W3MoS6Se2 (P-6m2), neutral S_i, 36-site supercell by B1WC -> computed widest gap near the Fermi level 0.778 eV, computed gap between filled and empty levels 0.778 eV
SnSSe (P63mc) by LDA -> computed widest gap near the Fermi level 0.586 eV, computed gap between filled and empty levels 0.586 eV; vs expt.: SnSSe (alloy, P-3m1): band gap = 1.59 eV (nanostructure, diffuse reflectance)
Ca2Mn2O2SSe (P1) by LC-ωPBE -> computed widest gap near the Fermi level 8.185 eV, computed gap between filled and empty levels 8.185 eV, largest spin moment on one atom 4.113 μB
CaAgSeCl (R-3m), Pb substituting for Ag, 1 in 8 by vdW-DF-cx -> computed widest gap near the Fermi level 1.681 eV, computed gap between filled and empty levels 0.000 eV
CaGa4O7 (C2/c), Br_O (site 3 of 4), 1 out of 14 by MVS -> computed widest gap near the Fermi level 3.379 eV, computed gap between filled and empty levels 0.000 eV
Tl3AsS3 (R3m), P_As, 1-in-4 doping, with +1.6% equibiaxial strain parallel to (0001) by PBE0@PBE -> computed widest gap near the Fermi level 1.988 eV, computed gap between filled and empty levels 1.988 eV
LiNO3 (C2/c), Cl_O, 1 out of 18 by PBE0@PBE -> computed widest gap near the Fermi level 3.312 eV, computed gap between filled and empty levels 3.312 eV, net spin moment of the cell 1 μB, largest spin moment on one atom 0.181 μB
In3AlP2Sb2 (Pm), Sn_In (site 3 of 3), 1 out of 12 by HSE06 -> computed widest gap near the Fermi level 0.422 eV, computed gap between filled and empty levels 0.000 eV
InAl5N5P (Cm) by HSE06 -> computed widest gap near the Fermi level 0.827 eV, computed gap between filled and empty levels 0.827 eV
In4Ga2PAs5 (Pm) by HSE06 -> computed widest gap near the Fermi level 0.719 eV, computed gap between filled and empty levels 0.719 eV
beta-TeO3, Rh_Te, 1 out of 8 by HSE06 -> computed widest gap near the Fermi level 1.522 eV, computed gap between filled and empty levels 1.522 eV, net spin moment of the cell 3 μB, largest spin moment on one atom 1.278 μB; vs expt.: undoped TeO3 (VF3-type rhombohedral (phase I, beta-TeO3), R-3c): band gap = 3.25 eV (powder)
Pt2AgS4 (P2/m), As_S (next to 2 Ag and 2 Pt), 1 out of 16 by HSE06 -> computed widest gap near the Fermi level 0.686 eV, computed gap between filled and empty levels 0.686 eV, net spin moment of the cell 1 μB, largest spin moment on one atom 0.365 μB
scheelite-type CaMoO4 (I41/a), Pt substituting for Mo, 1 in 4 by r2SCAN+rVV10 -> computed widest gap near the Fermi level 0.759 eV, computed gap between filled and empty levels 0.510 eV; vs expt.: undoped CaMoO4 (tetragonal scheelite, I41/a): band gap = 3.79 eV (powder, UV-vis diffuse reflectance)
Cd6S4SeTe (P1) by B3PW91 -> computed widest gap near the Fermi level 1.564 eV, computed gap between filled and empty levels 1.564 eV
LiZrRhSn (F-43m), Co substituting for Rh, 1 in 8 by HSE06 -> computed widest gap near the Fermi level 1.598 eV, computed gap between filled and empty levels 1.598 eV
Hg2AsCl2 (C2/m), neutral V_Hg (next to 1 As and 1 Cl), 40-site supercell by PBEsol -> computed widest gap near the Fermi level 0.995 eV, computed gap between filled and empty levels 0.062 eV
chalcopyrite CuBS2, Br_S, 1 out of 16 by sX-LDA (remark: doubtful: a hybrid seldom loses a moment, so this one has probably kept a false state from its start) -> computed widest gap near the Fermi level 1.728 eV, computed gap between filled and empty levels 0.000 eV, net spin moment of the cell 0.000 μB, largest spin moment on one atom 0.000 μB; vs expt.: CuBS2 (I-42d): optical gap = 3.61 eV (at an unstated temperature, by diffuse reflectance, on a powder)
4H-SnS2 (P63mc), Zn substituting for Sn, 1 in 8 by PBE0 -> computed widest gap near the Fermi level 1.030 eV, computed gap between filled and empty levels 0.000 eV, net spin moment of the cell 2 μB, largest spin moment on one atom 0.213 μB; vs expt.: undoped SnS2 (4-layer polytype, P63mc): band gap = 2.22 eV (optical absorption)
Tl6SBr4 (P4/mnc), neutral V_Br, 44-site supercell by PBEsol -> computed widest gap near the Fermi level 1.119 eV, computed gap between filled and empty levels 0.000 eV
AgS2 (Cc), Sb substituting for S (site 3 of 4), 1 in 32 by PBEsol -> computed widest gap near the Fermi level 0.560 eV, computed gap between filled and empty levels 0.000 eV
CdZn3S2Se2 (Pm), Mg_Zn (site 2 of 3), 1 out of 12 by PBEsol -> computed widest gap near the Fermi level 1.352 eV, computed gap between filled and empty levels 1.352 eV
YSc4Al2N7 (C2/m), neutral Sc-on-Al antisite, 42-atom cell by HLE17 -> computed widest gap near the Fermi level 0.835 eV, computed gap between filled and empty levels 0.835 eV
Hf3PtSe8 (P-3m1), neutral Se vacancy (site 4 of 4), 36-atom cell by r2SCAN+D3(BJ) -> computed widest gap near the Fermi level 0.467 eV, computed gap between filled and empty levels 0.000 eV
KBi2NbO6 (C2/c), Rb substituting for K, 1 in 4 by HSE06 -> computed widest gap near the Fermi level 3.178 eV, computed gap between filled and empty levels 3.178 eV
Eu2OI2 (Ibam) by r2SCANh -> computed widest gap near the Fermi level 0.702 eV, computed gap between filled and empty levels 0.702 eV, largest spin moment on one atom 6.791 μB
Y3AlO6 (R-3) by HSE06 -> computed widest gap near the Fermi level 6.366 eV, computed gap between filled and empty levels 6.366 eV
Tl2ZrS3 (P21/m) by HSE06 -> computed widest gap near the Fermi level 1.438 eV, computed gap between filled and empty levels 1.438 eV
rhombohedral BiAlO3 (R3c) by HSE06 -> computed widest gap near the Fermi level 4.093 eV, computed gap between filled and empty levels 4.093 eV
Ga5AlSb6 (Pm), neutral Al_Ga (site 4 of 5), 24-site supercell by HSE06 -> computed widest gap near the Fermi level 1.003 eV, computed gap between filled and empty levels 1.003 eV
Cd2SnSiO6 (R3), neutral Cd-on-Sn antisite, 40-atom cell by PBE0 (remark: doubtful) -> computed widest gap near the Fermi level 1.840 eV
ErAgW2O8 (C2/m), neutral V_O (site 1 of 5), 24-site supercell by HSE06 (remark: doubtful) -> computed widest gap near the Fermi level 2.132 eV
cubic spinel CdIn2O4, Ga_In, doped with 25% gallium by WC -> computed widest gap near the Fermi level 1.005 eV, computed gap between filled and empty levels 1.005 eV